Relaxed structures from a DFT study of Zr on B's site in BN (F-43m); neutral

They can include metastable forms, forms that only their symmetry keeps from distorting, and reference structures, such as a clean host or a free molecule. Many lattices were held, and may come from another functional.

A supercell with the defect (31 B, 32 N and 1 Zr atoms, net moment 1 μB), relaxed in r2SCAN:
64
Lattice="0 7.2267 0 -7.2267 0 0 0 0 7.2267" pbc="T T T"
Zr 0 0.157 0
B -5.345 1.863 0.044
B -3.613 3.627 0
B 0 3.607 0
B -1.837 5.371 0.031
B -3.613 7.221 0
N -2.713 0.898 0.898
N -0.896 2.696 0.896
N -4.472 2.753 0.91
N -6.325 4.507 0.902
N -2.738 4.489 0.906
N -4.517 6.326 0.904
N -1.077 6.128 1.078
N -6.074 1.123 1.153
B -3.597 1.813 1.818
B -5.411 3.628 1.816
B -1.812 3.605 1.812
B -3.62 5.414 1.813
B -0.031 5.371 1.837
B -1.844 7.179 1.844
B -5.35 0.03 1.877
B -7.184 1.863 1.882
N -0.898 0.898 2.713
N -2.708 2.711 2.708
N -4.515 4.518 2.712
N -0.905 4.489 2.738
N -6.323 6.326 2.71
N -2.741 6.319 2.741
N -4.471 0.907 2.756
N -6.317 2.753 2.755
B -5.41 1.813 3.63
B -1.817 1.813 3.598
B -3.613 3.616 3.614
B 0 3.627 3.614
B -5.414 5.414 3.607
B -1.812 5.414 3.621
B -3.613 7.225 3.614
B 0 7.221 3.614
N -6.329 0.898 4.514
N -2.756 0.907 4.472
N -4.519 2.711 4.519
N -0.91 2.753 4.472
N -6.322 4.489 4.489
N -2.711 4.518 4.516
N -4.486 6.319 4.486
N -0.904 6.326 4.517
B -0.043 1.863 5.345
B -1.877 0.03 5.351
B -3.629 1.813 5.41
B -5.415 3.605 5.415
B -1.816 3.628 5.411
B -7.196 5.371 5.391
B -3.607 5.414 5.415
B -5.383 7.179 5.383
N -1.153 1.123 6.074
N -6.15 6.128 6.15
N -4.514 0.898 6.329
N -6.331 2.696 6.331
N -2.755 2.753 6.318
N -4.489 4.489 6.322
N -0.901 4.507 6.326
N -2.71 6.326 6.323
B -1.882 1.863 7.184
B -5.39 5.371 7.196

A supercell with the defect (107 B, 108 N and 1 Zr atoms, net moment 1 μB), relaxed in r2SCAN:
216
Lattice="0 10.84 0 -10.84 0 0 0 0 10.84" pbc="T T T"
Zr -0.002 0.148 0.001
B -5.42 1.811 -0.001
B -8.95 1.87 0.047
B -7.199 3.64 0.004
B 0 3.615 -0.001
B -9.03 5.42 -0.001
B -5.42 5.425 0
B -1.81 5.42 0
B -3.633 7.208 0.003
B 0 7.22 0
B -5.42 9.029 -0.001
B -1.847 8.977 0.033
B -7.218 10.838 0.003
N -6.317 0.907 0.909
N -2.719 0.898 0.895
N -4.521 2.716 0.905
N -0.895 2.702 0.895
N -8.069 2.768 0.915
N -9.933 4.518 0.906
N -6.31 4.531 0.906
N -2.714 4.519 0.905
N -8.125 6.319 0.905
N -4.526 6.315 0.905
N -0.907 6.318 0.906
N -9.939 8.119 0.901
N -6.319 8.126 0.905
N -2.758 8.085 0.909
N -8.124 9.941 0.905
N -4.521 9.933 0.905
N -1.089 9.734 1.088
N -9.681 1.127 1.159
B -5.418 -0.001 1.811
B -7.194 1.823 1.828
B -3.617 1.807 1.808
B -9.015 3.643 1.824
B -5.414 3.621 1.811
B -1.809 3.613 1.809
B -7.22 5.427 1.81
B -3.617 5.418 1.81
B 0 5.42 1.81
B -9.033 7.223 1.807
B -5.422 7.223 1.81
B -1.819 7.208 1.819
B -7.223 9.031 1.809
B -3.634 9.02 1.818
B -0.033 8.977 1.847
B -8.952 0.033 1.887
B -10.792 1.871 1.889
B -1.854 10.791 1.854
N -4.519 0.905 2.715
N -0.895 0.898 2.719
N -6.309 2.722 2.721
N -2.709 2.708 2.709
N -8.119 4.53 2.72
N -4.515 4.518 2.713
N -0.905 4.519 2.713
N -9.935 6.319 2.715
N -6.322 6.325 2.713
N -2.718 6.315 2.717
N -8.129 8.129 2.71
N -4.526 8.122 2.718
N -9.935 9.941 2.716
N -6.317 9.934 2.717
N -8.063 0.912 2.777
N -9.925 2.768 2.771
N -0.909 8.085 2.757
N -2.758 9.929 2.757
B -7.196 0.003 3.643
B -9.012 1.823 3.646
B -5.414 1.811 3.62
B -1.808 1.807 3.617
B -10.836 3.64 3.64
B -7.219 3.622 3.621
B -3.613 3.616 3.613
B -9.029 5.427 3.62
B -5.419 5.422 3.615
B -1.81 5.418 3.616
B -7.225 7.227 3.614
B -3.618 7.222 3.618
B -0.004 7.208 3.633
B -9.03 9.031 3.617
B -5.422 9.029 3.618
B -1.818 9.02 3.634
B -10.837 10.838 3.621
B -3.633 10.836 3.633
N -9.931 0.907 4.523
N -6.308 0.907 4.531
N -2.715 0.905 4.519
N -8.118 2.722 4.531
N -4.516 2.715 4.516
N -0.905 2.716 4.52
N -9.934 4.531 4.53
N -6.32 4.521 4.52
N -2.713 4.518 4.515
N -8.126 6.325 4.518
N -4.519 6.322 4.518
N -0.906 6.315 4.525
N -9.934 8.125 4.52
N -6.323 8.127 4.517
N -2.718 8.122 4.525
N -8.123 9.934 4.523
N -4.527 9.934 4.526
N -0.906 9.933 4.52
B -9.029 -0.001 5.422
B -5.42 0 5.42
B -1.811 -0.001 5.417
B -7.22 1.811 5.426
B -3.62 1.811 5.413
B 0 1.811 5.419
B -9.029 3.621 5.425
B -5.42 3.618 5.419
B -1.811 3.621 5.414
B -7.224 5.422 5.421
B -3.616 5.422 5.418
B 0 5.425 5.42
B -9.029 7.223 5.417
B -5.42 7.225 5.42
B -1.811 7.223 5.422
B -7.222 9.029 5.418
B -3.618 9.029 5.421
B 0 9.029 5.42
N -8.125 0.905 6.32
N -4.532 0.907 6.308
N -0.909 0.907 6.317
N -9.935 2.716 6.319
N -6.324 2.715 6.324
N -2.722 2.722 6.308
N -8.127 4.518 6.325
N -4.52 4.521 6.32
N -0.906 4.531 6.309
N -9.935 6.315 6.314
N -6.322 6.322 6.321
N -2.714 6.325 6.322
N -8.122 8.122 6.314
N -4.517 8.127 6.322
N -0.906 8.126 6.319
N -9.935 9.933 6.319
N -6.313 9.934 6.313
N -2.717 9.934 6.316
B -3.644 0.003 7.196
B -9.032 1.807 7.222
B -5.426 1.811 7.219
B -1.828 1.823 7.193
B -7.226 3.616 7.226
B -3.621 3.622 7.218
B -0.004 3.64 7.199
B -9.029 5.419 7.223
B -5.421 5.422 7.224
B -1.811 5.427 7.219
B -10.836 7.209 7.207
B -7.222 7.222 7.221
B -3.615 7.227 7.225
B -9.021 9.02 7.206
B -5.418 9.029 7.221
B -1.81 9.031 7.222
B -7.207 10.836 7.206
B -0.003 10.838 7.217
N -9.945 0.899 8.12
N -6.321 0.905 8.124
N -2.777 0.912 8.063
N -8.131 2.708 8.13
N -4.531 2.722 8.118
N -0.915 2.768 8.069
N -9.935 4.518 8.126
N -6.325 4.518 8.127
N -2.721 4.53 8.119
N -8.123 6.315 8.122
N -4.518 6.325 8.126
N -0.905 6.319 8.125
N -9.931 8.085 8.083
N -6.315 8.122 8.122
N -2.711 8.129 8.129
N -8.083 9.93 8.082
N -4.523 9.934 8.123
N -0.906 9.941 8.123
B -0.047 1.87 8.949
B -5.422 -0.001 9.028
B -1.888 0.033 8.952
B -7.222 1.807 9.031
B -3.646 1.823 9.011
B -9.031 3.612 9.03
B -5.426 3.621 9.028
B -1.824 3.643 9.015
B -7.223 5.419 9.029
B -3.62 5.427 9.029
B 0.001 5.42 9.029
B -9.021 7.208 9.021
B -5.418 7.223 9.029
B -1.807 7.223 9.032
B -10.807 8.978 8.993
B -7.206 9.02 9.021
B -3.617 9.031 9.03
B -8.987 10.792 8.986
N -1.159 1.127 9.68
N -9.752 9.736 9.752
N -8.12 0.899 9.944
N -4.523 0.907 9.931
N -9.945 2.701 9.944
N -6.319 2.716 9.934
N -2.771 2.768 9.924
N -8.126 4.518 9.935
N -4.531 4.531 9.933
N -0.907 4.518 9.933
N -9.933 6.318 9.933
N -6.315 6.315 9.934
N -2.715 6.319 9.935
N -8.083 8.085 9.931
N -4.521 8.125 9.934
N -0.901 8.119 9.939
N -6.32 9.933 9.934
N -2.717 9.941 9.934
B -1.89 1.871 10.792
B -3.641 3.64 10.835
B -7.207 7.209 10.836
B -8.994 8.978 10.807
B -3.622 10.838 10.836

A supercell with the defect (31 B, 32 N and 1 Zr atoms, net moment 1 μB), relaxed in HSE06 with r2SCAN's correction to the forces for the k-mesh:
64
Lattice="0 7.1949 0 -7.1949 0 0 0 0 7.1949" pbc="T T T"
B -5.321 1.858 0.039
B -1.829 5.351 0.027
N -2.702 0.895 0.894
N -4.453 2.742 0.905
N -0.893 2.684 0.892
N -6.299 4.488 0.897
N -2.727 4.47 0.901
N -4.499 6.298 0.899
N -6.047 1.12 1.149
N -1.074 6.103 1.073
B -3.582 1.808 1.807
B -5.387 3.614 1.805
B -1.803 3.593 1.801
B -3.603 5.393 1.802
B -0.028 5.351 1.827
B -1.836 7.153 1.835
B -5.325 0.031 1.867
B -7.153 1.858 1.872
N -4.453 0.904 2.743
N -0.895 0.895 2.7
N -6.29 2.742 2.742
N -2.697 2.701 2.695
N -4.497 4.499 2.699
N -0.902 4.47 2.725
N -6.296 6.299 2.697
N -2.73 6.292 2.729
B -3.597 0.001 3.595
B -5.385 1.808 3.61
B -1.808 1.808 3.58
B -3.597 3.602 3.595
B 0.001 3.614 3.595
B -5.39 5.393 3.589
B -1.804 5.393 3.601
B 0.001 7.192 3.595
N -6.302 0.895 4.494
N -2.744 0.904 4.451
N -4.5 2.701 4.499
N -0.907 2.742 4.452
N -6.295 4.47 4.469
N -2.701 4.499 4.495
N -4.467 6.292 4.465
N -0.901 6.298 4.497
B -1.868 0.031 5.324
B -0.041 1.858 5.319
B -3.612 1.808 5.384
B -5.391 3.593 5.389
B -1.807 3.614 5.385
B -7.165 5.351 5.363
B -3.591 5.393 5.388
B -5.357 7.152 5.355
N -1.15 1.12 6.046
N -6.122 6.102 6.121
N -4.496 0.895 6.3
N -6.304 2.685 6.302
N -2.744 2.742 6.289
N -4.47 4.47 6.293
N -0.899 4.488 6.297
N -2.699 6.299 6.295
Zr -7.193 0.16 7.191
B -1.873 1.858 7.152
B -3.597 3.614 7.193
B 0.001 3.595 7.193
B -5.365 5.351 7.164
B -3.597 7.192 7.193

A supercell with the defect (31 B, 32 N and 1 Zr atoms, net moment 1 μB), relaxed in PBEsol with r2SCAN's correction to the forces for the k-mesh:
64
Lattice="0 7.2134 0 -7.2134 0 0 0 0 7.2134" pbc="T T T"
Zr -0.003 0.188 0.001
B -5.33 1.861 0.034
B -1.83 5.362 0.02
N -2.71 0.896 0.895
N -4.464 2.749 0.908
N -0.896 2.69 0.894
N -6.313 4.495 0.901
N -2.733 4.483 0.903
N -4.51 6.314 0.902
N -1.063 6.114 1.062
N -6.059 1.128 1.155
B -3.591 1.812 1.811
B -5.399 3.622 1.811
B -1.807 3.604 1.806
B -3.61 5.406 1.806
B -0.022 5.362 1.828
B -1.831 7.174 1.83
B -5.339 0.026 1.87
B -7.175 1.863 1.88
N -0.897 0.896 2.709
N -2.704 2.707 2.702
N -4.507 4.511 2.707
N -0.904 4.483 2.731
N -6.312 6.313 2.704
N -2.733 6.308 2.731
N -4.464 0.906 2.75
N -6.306 2.75 2.751
B -3.606 0 3.605
B -5.398 1.812 3.619
B -1.813 1.812 3.59
B -3.606 3.612 3.604
B 0.001 3.626 3.605
B -5.404 5.406 3.6
B -1.807 5.406 3.609
B -7.212 7.21 3.604
N -6.318 0.897 4.502
N -2.752 0.906 4.462
N -4.512 2.708 4.51
N -0.91 2.749 4.462
N -6.311 4.484 4.483
N -2.709 4.511 4.506
N -4.483 6.308 4.482
N -0.904 6.314 4.508
B -1.872 0.026 5.338
B -0.035 1.861 5.328
B -3.62 1.812 5.397
B -5.405 3.604 5.403
B -1.812 3.622 5.397
B -7.19 5.365 5.381
B -3.602 5.406 5.402
B -5.381 7.176 5.379
N -1.156 1.128 6.057
N -6.154 6.118 6.152
N -4.504 0.897 6.317
N -6.32 2.689 6.318
N -2.753 2.75 6.304
N -4.484 4.484 6.31
N -0.902 4.495 6.312
N -2.706 6.313 6.31
B -1.881 1.863 7.173
B -7.212 3.603 7.211
B -3.606 3.626 7.211
B -5.383 5.365 7.188
B -3.605 7.21 7.21
